Q: What does DFT-PBEsol give for the (0001) hcp Cd surface (10.6 Å thick film)?
A: The vacuum work function is 3.99 eV.
In experiments on Cd (A3, P63/mmc), the work function is 4.1 eV.

Q: What does DFT (LDA) give for the (010) surface of Si4CGe3 (Cm) (3.7 Å film)?
A: The valence band maximum below the vacuum level is 5.22 eV.

Task: estimate the PBE0@PBE result for a (100) film of ZrO2 (about 8 Å thick, with Se for the outermost O).
Answer: valence band maximum below the vacuum level 7.31 eV

Q: What does rev-vdW-DF2 give for monoclinic SnGeBi$_{4}$Te$_{8}$ (C2/m, monoclinic)?
A: The cell parameter a is 27.82 Å, the b lattice parameter is 4.402 Å, the c-axis length is 7.641 Å, the mass density is 7.301 g/cc, the mean nearest-neighbor separation is 3.067 Å and the conventional-cell β is 95.39 °.

Q: What does DFT-PBE give for a (100) slab of tetragonal hafnium cobalt nickel silicide (HfCoNiSi$_{2}$) (I$\bar{4}$m2, tetragonal) (3.7 Å thick film)?
A: The density of states within about 0.2 eV of the Fermi energy is 0.636 states/eV per atom.

Q: What does PET-OMat-S (machine-learned potential) give for rhombohedral cadmium mercury sulfide (CdHgS$_{2}$) (R3m, rhombohedral)?
A: The formation energy is -0.38 eV per atom.

Task: estimate the DFT (LDA) result for a two-dimensional crystal of trigonal bismuth vanadium carbide (BiVC$_{2}$) (P3m1, trigonal) (2-layer stack).
Answer: density of states within about 0.2 eV of the Fermi energy 0.506 states/eV per atom

Task: estimate the DFT-PBE result for the (100) surface of ε-Ti2N (P42/mnm) (7.4 Å film).
Answer: vacuum work function 3.27 eV

Task: estimate the DFT-r2SCAN result for the (010) monoclinic Cu$_{2}$GeSe$_{3}$ surface (Cc, monoclinic) (11.9 Å thick film).
Answer: CBM depth below vacuum 4.59 eV

Task: estimate the PBE+D3(BJ) result for trigonal Ti$_{2}$SeS$_{2}$Te (P3m1, trigonal).
Answer: formation energy -1.05 eV per atom

Task: estimate the PBE+D3(BJ) result for Cd incorporated on the Cu sublattice (Cd$_\text{Cu}$) in tetragonal intermetallic Au$_{3}$Cu (P4/mmm, tetragonal) (sublattice concentration 1/8) (remark: doubtful: it includes the strain energy of another functional's geometry).
Answer: ΔE$_{sub}$ -0.04 eV

Q: What does PET-OMAD-S (machine-learned potential) give for L10 PdAu?
A: The V/N is 15.7 Å^3/atom.

Task: estimate the vdW-DF-cx result for trigonal indium gallium nitride (InGa$_{3}$N$_{4}$) (P3m1, trigonal).
Answer: calculated largest energy gap near the Fermi level 0.753 eV and calculated gap between the highest occupied and lowest unoccupied levels 0.753 eV
Experimentally, In0.25Ga0.75N (alloy, wurtzite, P63mc) has a band gap of 2.71 eV (film, spectroscopic ellipsometry).

Q: What does DFT-PBEsol give for a (11$\bar{2}$0) slab of hexagonal tungsten chromium phosphide (WCr$_{2}$P$_{3}$) (P$\bar{6}$m2, hexagonal) (9.3 Å thick film) (remark: doubtful)?
A: The specific surface energy is 2.76 J/m2.

Q: What does CHGNet 0.3.0 (machine-learned potential) give for the (001) cubic intermetallic CoNi surface (Fd$\bar{3}$m, cubic) (5.2 Å thick film)?
A: The specific surface energy is 1.86 J/m2.

Task: estimate the DFT-PBEsol result for orthorhombic manganese iron phosphide (MnFeP$_{2}$) (Pmn2$_{1}$, orthorhombic).
Answer: density of states within about 0.4 eV of the Fermi energy 0.688 states/eV per atom, DOS spin polarization near E$_{F}$ -31.03 % and maximum spin magnetic moment on a single atom 0.720 μ_B

Task: estimate the MACE-MPA-0 (machine-learned potential) result for a neutral Zn vacancy (V$_\text{Zn}$) (site 3 of 3) in rhombohedral cadmium zinc oxide (CdZn$_{5}$O$_{6}$) (R3, rhombohedral) (24 atoms per supercell, pure elements as reference).
Answer: defect formation energy 4.84 eV

Task: estimate the DFT-PBE result for hexagonal intermetallic Mn$_{3}$Sn (P6$_{3}$/mmc, hexagonal).
Answer: net magnetization 1.28 Bohr magnetons per atom

Q: What does DFT-r2SCAN give for a (010) slab of orthorhombic iridium molybdenum oxide (IrMoO$_{5}$) (Amm2, orthorhombic) (5.9 Å thick film)?
A: The vacuum work function is 5.63 eV.

Q: What does HSE06@PBE give for the (110) zinc-blende SiGe surface (hydrogen-terminated film, 9.8 Å thick)?
A: The CBM depth below vacuum is 3.18 eV.

Task: estimate the DFT-PBE result for In incorporated on the Zn sublattice (In$_\text{Zn}$) in rhombohedral scandium zinc aluminum oxide (ScZnAlO$_{4}$) (R3m, rhombohedral) (-3% biaxial strain in the (0001) plane (indexed on the ordered cell), 1 in 4) (remark: doubtful).
Answer: net spin magnetisation per cell 0.124 μ_B and maximum spin magnetic moment on a single atom 0.026 μ_B

Task: estimate the DFT-PBE result for a (001) slab of orthorhombic vanadium tungsten silicide (VW$_{2}$Si$_{6}$) (Fmmm, orthorhombic) (13.6 Å thick film).
Answer: mean nearest-neighbor separation 2.543 Å, slab thickness between the outermost nuclei 11.40 Å and shortest interatomic distance 2.496 Å

Q: What does vdW-DF-C09 give for orthorhombic palladium ruthenium platinum silicide (Pd$_{3}$Ru$_{2}$PtSi$_{3}$) (Amm2, orthorhombic)?
A: The density of states within about 0.4 eV of the Fermi energy is 0.588 states/eV per atom.

Task: estimate the DFT-PBEsol result for a two-dimensional crystal of tungsten molybdenum telluride (WMoTe$_{4}$).
Answer: cell parameter a 3.412 Å, b lattice parameter 6.259 Å and height difference Δz between the highest and lowest atoms 4.131 Å

Task: estimate the DFT-PBE result for Au2PbP2 (Cmcm).
Answer: density of states within about 0.2 eV of the Fermi energy 0.338 states/eV per atom

Task: estimate the DFT-PBEsol result for Y incorporated on the Zr sublattice (Y$_\text{Zr}$) in tetragonal hafnium zirconium oxide (HfZrO$_{4}$) (I$\bar{4}$m2, tetragonal) (20% Y-doped) (remark: doubtful: the cells may be in different spin or electronic states, so their differences needn't come from the stated change).
Answer: calculated largest energy gap near the Fermi level 4.187 eV

Task: estimate the DFT-r2SCAN result for hexagonal tungsten titanium silicide (WTiSi$_{2}$) (P$\bar{6}$m2, hexagonal).
Answer: density of states within about 0.4 eV of the Fermi energy 0.463 states/eV per atom

Q: What does DFT-PBE give for the (100) surface of PtNi6 (C2/m) (15.0 Å film)?
A: The net magnetization is 0.62 Bohr magnetons per atom.

Q: What does DFT-PBEsol give for monoclinic In$_{2}$Si$_{2}$O$_{7}$ (C2/m, monoclinic)?
A: The calculated smallest direct gap is 2.846 eV.

Q: What does DFT-r2SCAN give for the (111) cubic intermetallic IrAl$_{3}$ surface (Pm$\bar{3}$m, cubic) (11.1 Å thick film)?
A: The vacuum work function is 4.53 eV.

Task: estimate the DFT-PBEsol result for monoclinic Y$_{2}$SiGeO$_{7}$ (Cm, monoclinic).
Answer: formation energy -3.02 eV per atom

Q: What does DFT-PBE give for the (110) tetragonal intermetallic RuCoAl$_{2}$ surface (P4/mmm, tetragonal) (10.3 Å thick film)?
A: The vacuum work function is 4.79 eV.